crystal & symmetry & theory & atomic volume [Å³/atom] & expt. \\
\hline
Sb2SiS4F4 & C2 & r²SCAN+rVV10 & 24.0 & - \\
CaP2O6 & C2/c & r2SCAN meta-GGA & 14.4 & CaP2O6 (Cc): volume 13.07 Å³/atom (296 K, diffraction) \\
K2Cd(SeO3)2 & R-3m & r2SCAN meta-GGA & 16.1 & volume 16.14 Å³/atom (298 K, diffraction) \\
RbCuSc2Se4 & Cmcm & r²SCAN+rVV10 & 23.4 & - \\
AgAuCl4 & C2/c & r²SCAN+D4 & 24.3 & volume 24.88 Å³/atom (diffraction) \\
AgI2O5F & Pc & r2SCAN meta-GGA & 16.6 & - \\
Na2LiBiO4 & P2/c & r2SCAN meta-GGA & 12.0 & - \\
NaSrNi2N2 & Pmmm & r²SCAN+rVV10 & 15.7 & - \\
BiF3 & P63/mmc & r2SCAN meta-GGA & 12.9 & BiF3 (Fm-3m): volume 12.09 Å³/atom (295 K, diffraction) \\
SrMgAu & Pnma & r2SCAN meta-GGA & 26.3 & - \\
Li2Mg2In & I4/m & r2SCAN meta-GGA & 19.6 & - \\
Ba(N3)I & P4/nmm & r2SCAN meta-GGA & 24.3 & - \\
FrTaB2O6 & Pmn21 & r2SCAN meta-GGA & 14.8 & - \\
LiAgMgI4 & I-4 & r²SCAN+rVV10 & 35.6 & - \\
Ba2Pd & R-3m & r²SCAN+rVV10 & 44.7 & - \\
PdSBr2 & P-1 & HSE06+D3 & 24.4 & - \\